With r2SCAN, we obtain for NaTiNI (R3m, rhombohedral) a magnetic moment of 0.2 μB/atom. Calculations on Cr2Re2O9 (Fdd2, orthorhombic) with r2SCAN yield a magnetic moment of 0.0 μB/atom. Calculations on CsErSe4 (P4/nbm, tetragonal) (ε_[001] = +1.6%, uniaxial) with PBEsol (remark: not the ground state) yield a magnetic moment of 0.4 μB/atom. With PBEsol, we obtain for FeCoMnNi (Pmmm) (+2% uniaxial strain along [100], other dimensions held) a magnetic moment of 1.1 μB/atom. As measured, unstrained FeCoMnNi (fcc, Fm-3m) has a saturation moment per atom of 0.19 μB (as-cast, not at 0 K). Calculations on FeNiP (Pm) with PBE yield a magnetic moment of 0.4 μB/atom. Calculations on MnRu2Si (Fm-3m, cubic) (cell parameters taken from MnFe2Si) with PBE yield a magnetic moment of 0.7 μB/atom. With r²SCAN+rVV10, we obtain for stannite copper manganese tin sulfide a magnetic moment of 0.6 μB/atom. When it is measured, the saturation moment per atom is 0.5875 μB (in a saturating field, 1.4 K, vibrating-sample magnetometry). With PBEsol, we obtain for RhCoAl2 (P4/mmm, tetragonal) a magnetic moment of 0.0 μB/atom. With PBE+U, we obtain for Ba3Co2MoO9 (P63/mmc) a magnetic moment of 0.0 μB/atom. Calculations on Ni2AuAg (C2/m, monoclinic) (alternating spin-up and spin-down (100) planes) with r²SCAN+rVV10 yield a magnetic moment of 0.0 μB/atom. Calculations on MoCoGe (P-62m, hexagonal) with PBE yield a magnetic moment of 0.4 μB/atom. With PBE+D3(BJ), we obtain for ReSeTe (P3m1, trigonal) a magnetic moment of 0.0 μB/atom. With PBE, we obtain for HfZrCo6B (P4mm, tetragonal) (ε_biax = -1.2% in the (100) plane) a magnetic moment of 0.3 μB/atom. With r2SCAN, we obtain for Sr3HfMn2O9 (P4mm) (-0.75% biaxial strain in the (001) plane) a magnetic moment of 0.0 μB/atom. Calculations on V3Mn3Sn2 (Pm, monoclinic) (at 7.5 gigapascals) with r2SCAN (remark: doubtful) yield a magnetic moment of 0.7 μB/atom. With PBE, we obtain for La2FeTiO6 (P4/mmm, tetragonal) a magnetic moment of 0.3 μB/atom. With PW91, we obtain for Fe3Cu3Sn2 (P-6m2, hexagonal) a magnetic moment of 0.9 μB/atom. With PBE, we obtain for EuAg5 (P6/mmm) (+1% biaxial strain in the (0001) plane) a magnetic moment of 1.2 μB/atom. Calculations on Fe4As2O9 (P21/c, monoclinic) with PBE+U yield a magnetic moment of 0.0 μB/atom. With PBE, we obtain for MnFeAl12 (Amm2, orthorhombic) a magnetic moment of 0.0 μB/atom. Calculations on magnesium ferrite (I41/amd, tetragonal) with PBEsol yield a magnetic moment of 0.0 μB/atom. When MgFe2O4 (spinel, Fd-3m) is measured, the saturation moment per atom is 0.157 μB. Calculations on a sheet of SnGeRhVTe6 with PBE yield a magnetic moment of 0.2 μB/atom. With LDA, we obtain for TiTaRuCo (P4mm) a magnetic moment of 0.0 μB/atom. With PBE, we obtain for Na2H4NiSe2O10 (P-1) (-1% biaxial strain in the (100) plane) a magnetic moment of 0.1 μB/atom. Calculations on CaAgMnF6 (C2/c, monoclinic) with PBE+U yield a magnetic moment of 0.4 μB/atom. Calculations on magnetite (ferrosoferric oxide) (cell parameters taken from Ga3O4) with PBE yield a magnetic moment of 2.0 μB/atom. Measurements on unstrained Fe3O4 (inverse spinel, Fd-3m) find a saturation moment per atom of 0.57 μB (0 K, rounded value). Calculations on FeAg (R-3m) (+1.6% biaxial strain in the (10-10) plane) with LDA yield a magnetic moment of 1.4 μB/atom. With PBE, we obtain for Ru2Co2Cu3Al7 (P4mm, tetragonal) (at 3 gigapascals) a magnetic moment of 0.0 μB/atom. With PBEsol, we obtain for LiVF3 (R-3, rhombohedral) (ε_biax = -1% in the (0001) plane) a magnetic moment of 0.0 μB/atom. With PBEsol, we obtain for Re2O4Cl5 (P1, triclinic) (ε_biax = -0.75% in the (001) plane) a magnetic moment of 0.1 μB/atom. With revPBE, we obtain for SnMo2ReS8 (P-6m2, hexagonal) a magnetic moment of 0.0 μB/atom. With WC, we obtain for BaCrSb2 (I4/mmm, tetragonal) (at 3 gigapascals) a magnetic moment of 0.0 μB/atom.